TiHfS2Se2 in P-3m1, at 6 GPa; DFT (LDA); N(E) within ~0.2 eV of EF: 0.221 states/eV per atom
LaZr3N4 in Pm-3m; DFT-HSE06; N(E) within ~0.2 eV of EF: 0.240 states/eV per atom
ScPt2Ag in P4/mmm; r2SCAN+SOC (remark: doubtful); N(E) within ~0.2 eV of EF: 0.294 states/eV per atom; mean Fermi velocity ⟨vF⟩: 3.897 10⁵ m/s
Pt2AgCu3 in P4/mmm; HISS; N(E) within ~0.2 eV of EF: 0.249 states/eV per atom
Sc2ZnAl3 in Pmm2; DFT-PBEsol; N(E) within ~0.2 eV of EF: 0.484 states/eV per atom; polycrystalline shear modulus in the Voigt-Reuss-Hill approximation: 71.83 GPa; VRH Young's modulus: 169.8 GPa; ħω_p (directional average): 4.149 eV; directionally averaged resistivity–mean free path product: 15.51 10⁻¹⁶ Ω m²; Poisson's ratio (Voigt–Reuss–Hill average): 0.182
Ta2Hf2GeSi in P4mm; DFT (LDA); N(E) within ~0.2 eV of EF: 0.645 states/eV per atom
AlB2-type ZrB2, +1.5% shear strain between [0001] and [1-100]; WC; N(E) within ~0.2 eV of EF: 0.109 states/eV per atom
LiZn2GaPb in I-4m2; DFT-PBEsol; N(E) within ~0.2 eV of EF: 0.340 states/eV per atom
MnIn in Pm-3m; HISS (remark: not the ground state); N(E) within ~0.2 eV of EF: 0.376 states/eV per atom; spin polarization near the Fermi level: -3.87 %; largest on-site spin moment: 4.638 Bohr magnetons
Au2Sb in Fm-3m; AM05; N(E) within ~0.2 eV of EF: 0.334 states/eV per atom; mean Fermi velocity ⟨vF⟩: 8.529 10⁵ m/s
BaScPd2Ga2 in P-3m1, on the lattice of BaYPd2Ga2; WC; N(E) within ~0.2 eV of EF: 0.844 states/eV per atom
Pd3Au in I4/mmm; DFT (LDA); N(E) within ~0.2 eV of EF: 1.557 states/eV per atom; mean Fermi velocity ⟨vF⟩: 2.501 10⁵ m/s
Hf2Zr2N3 in I4/mmm; DFT (LDA); N(E) within ~0.2 eV of EF: 0.472 states/eV per atom
Zr3Ti3Sn2Si in P-62m; WC; N(E) within ~0.2 eV of EF: 0.548 states/eV per atom
Ti2GaGe3 in Amm2; DFT-r2SCAN; N(E) within ~0.2 eV of EF: 0.306 states/eV per atom
CaFeCoP2 in I-4m2; DFT-PBEsol; N(E) within ~0.2 eV of EF: 0.508 states/eV per atom; polycrystalline shear modulus in the Voigt-Reuss-Hill approximation: 97.17 GPa; VRH Young's modulus: 229.3 GPa; elastic modulus C11: 293.8 GPa; elastic modulus C12: 86.73 GPa; elastic modulus C13: 69.31 GPa
Zr4CuZn in P4/mmm; DFT-r2SCAN; N(E) within ~0.2 eV of EF: 0.811 states/eV per atom
EuAgSeF in P4/nmm, +3% uniaxial strain along [110]; DFT-PBEsol; N(E) within ~0.2 eV of EF: 2.624 states/eV per atom; spin polarization near the Fermi level: 98.79 %; largest on-site spin moment: 6.719 Bohr magnetons; ΔE vs. the undeformed cell: 3.773 meV per atom; axial stress under uniaxial loading (tensile positive): 2.029 GPa
BaZnGa in P4/nmm; DFT-r2SCAN (remark: doubtful: the average over energy may be far from the value at the Fermi level itself, and can even change the other way); N(E) within ~0.2 eV of EF: 0.567 states/eV per atom
antiperovskite Co4N, +1.5% biaxial strain in the (111) plane; DFT-r2SCAN; N(E) within ~0.2 eV of EF: 0.898 states/eV per atom; spin polarization near the Fermi level: -78.03 %; largest on-site spin moment: 2.107 Bohr magnetons; ΔE vs. the undeformed cell: 3.859 meV per atom; mean in-plane stress σ∥ (positive = tensile): 4.452 GPa [expt.: Co4N (Pm-3m): ordered moment = 1.75 μB (film, for Co, 17 K, polarised neutron reflectivity at 0.5 T)]
AuCd-type MoPt, +0.5% uniaxial strain along [001]; LDA (VWN); N(E) within ~0.2 eV of EF: 0.745 states/eV per atom; mean Fermi velocity ⟨vF⟩: 3.689 10⁵ m/s
ZrMoSe3Te in P3m1; OFR2; N(E) within ~0.2 eV of EF: 0.377 states/eV per atom
kotulskite (PdTe) in P63/mmc, -1.5% uniaxial strain along [0001]; DFT-PBEsol; N(E) within ~0.2 eV of EF: 0.509 states/eV per atom; mean Fermi velocity ⟨vF⟩: 5.937 10⁵ m/s; ΔE vs. the undeformed cell: 1.790 meV per atom; axial stress under uniaxial loading (tensile positive): -1.900 GPa
vulcanite CuTe; OFR2 (remark: doubtful); N(E) within ~0.2 eV of EF: 0.356 states/eV per atom
RbPtF6 in R-3, on the lattice of KPtF6; HSE12; N(E) within ~0.2 eV of EF: 0.690 states/eV per atom
ThCr2Si2-type SrCo2Si2 in I4/mmm, +1% biaxial strain in the (001) plane, other dimensions held; DFT-PBEsol; N(E) within ~0.2 eV of EF: 0.522 states/eV per atom; ΔE vs. the undeformed cell: 2.909 meV per atom; mean in-plane stress σ∥ (positive = tensile): 2.660 GPa
CaCu4Bi2 in R-3m; DFT-PBEsol; N(E) within ~0.2 eV of EF: 0.341 states/eV per atom
Ba2MoCuN in P4/mmm; DFT-HSE06; N(E) within ~0.2 eV of EF: 0.257 states/eV per atom; spin polarization near the Fermi level: 16.89 %; largest on-site spin moment: 1.964 Bohr magnetons
YTi2Ga4 in I4/mmm; DFT-PBEsol (remark: doubtful: the average over energy may be far from the value at the Fermi level itself, and can even change the other way); N(E) within ~0.2 eV of EF: 0.792 states/eV per atom
VTaCB in P-6m2, on the lattice of VTaCN; DFT-r2SCAN; N(E) within ~0.2 eV of EF: 0.297 states/eV per atom; mean Fermi velocity ⟨vF⟩: 4.854 10⁵ m/s; ħω_p (directional average): 4.193 eV; ab-plane unscreened plasma frequency: 3.386 eV; intraband plasma frequency ωp (E ∥ c): 5.460 eV; directionally averaged resistivity–mean free path product: 14.66 10⁻¹⁶ Ω m²
Bi3Sb2Te in P-3m1; DFT (LDA); N(E) within ~0.2 eV of EF: 0.564 states/eV per atom
W2AuPd3 in Pmm2, +2.4% uniaxial strain along [001], other dimensions held; DFT-r2SCAN; N(E) within ~0.2 eV of EF: 0.532 states/eV per atom; ΔE vs. the undeformed cell: 10.76 meV per atom; axial stress under uniaxial loading (tensile positive): 8.942 GPa